Simulation summary

When orthorhombic Cu$_{2}$CdSiTe$_{2}$Se$_{2}$ (space group Fmm2) (at a temperature of 600 K) is calculated with r2SCAN+rVV10, the lattice thermal conductivity is 1.5 W/(m K), the isotopically pure lattice thermal conductivity is 1.5 W/(m K), the lattice thermal conductivity in 100 nm grains is 0.99 W/(m K), the lattice thermal diffusivity is 0.90 mm²/s, the isochoric heat capacity is 1.65 MJ/(m³ K) and the heat capacity weighted anharmonic linewidth percent of frequency is 7.0.
We ran r2SCAN+rVV10 on monoclinic C$_{10}$H$_{18}$MnN$_{2}$O$_{8}$ (space group P2$_{1}$/c) (remark: without LO-TO splitting) and found that its highest zone-center phonon is 3310 cm⁻¹.
We ran r2SCAN on ZnTiAs2O6 (space group Cm) and found that its largest shear thickness coupling k2 is 35.6 %, its largest clamped film e31f is 1.53 C/m² and its largest harvesting figure is 14.9 GPa.
We ran r2SCAN on Na2PtC2 (space group P-3m1) (remark: without LO-TO splitting) and found that its highest zone-center phonon is 1854 cm⁻¹. Experimentally, it has a highest zone-centre phonon of 1845 cm⁻¹ (powder, Raman).
We ran r2SCAN+rVV10 on triclinic AgBSe$_{2}$ (space group P$\bar{1}$) and found that its nearest neighbours (B–Se) is 1.92 Å and its nearest neighbours (Ag–B) is 2.42 Å.
When BaHfGe2O7 (space group C2) (at 600 K) is calculated with r2SCAN, the lattice thermal conductivity (a) is 2.4 W/(m K), the lattice thermal conductivity (b) is 1.5 W/(m K) and the lattice thermal conductivity (c) is 2.6 W/(m K).
When orthorhombic LiInSe$_{2}$ (space group Pna2$_{1}$) is calculated with r2SCAN+rVV10, the rms displacement along one axis at 0 K (Li) is 0.093 Å, the rms displacement along one axis at 0 K (In) is 0.043 Å and the rms displacement along one axis at 0 K (Se) is 0.048 Å.
We ran r2SCAN on monoclinic Rb$_{2}$(H$_{3}$PO$_{4}$)(SeO$_{4}$) (space group Pc) and found that its electron Frohlich coupling is 4.17, its electron polaron binding is 209 meV, its electron polaron mass is 1.8 m_e, its hole Frohlich coupling is 14.8 and its mean longitudinal polar phonon is 47 meV.
When triclinic C$_{16}$H$_{8}$Cl$_{2}$Cu$_{2}$N$_{4}$O$_{2}$ (space group P$\bar{1}$) is calculated with HSE06+SOC (remark: The electrons are so heavy that they may hop rather than move in bands, which the calculation assumes), the undoped conductivity over relaxation time (600 K) is 0.0026 ×10¹⁸ per Ω m s and the undoped conductivity over relaxation time (900 K) is 0.047 ×10¹⁸ per Ω m s.
We ran r2SCAN+SOC on n-type conduction in trigonal SrZn$_{2}$N$_{2}$ (space group P$\bar{3}$m1) and found that its Seebeck coefficient at 900 K (doping 1e+18 per cm³) is -387 μV/K, its Seebeck coefficient at 900 K (doping 1e+19 per cm³) is -205 μV/K and its Seebeck coefficient at 900 K (doping 1e+20 per cm³) is -77 μV/K.
We ran r2SCAN on γ-InSe (space group R3m) and found that its refractive indices for light polarised (across c) is 2.710 and its refractive indices for light polarised (along c) is 2.643.
When electrons in LiSr2Ge3 (space group Fmmm) is calculated with HSE06+SOC, the Seebeck coefficient at 300 K (doping 1e+18 per cm³) is -4 μV/K, the Seebeck coefficient at 300 K (doping 1e+19 per cm³) is -4 μV/K, the Seebeck coefficient at 300 K (doping 1e+20 per cm³) is -5 μV/K and the Seebeck coefficient at 300 K (doping 1e+21 per cm³) is -20 μV/K.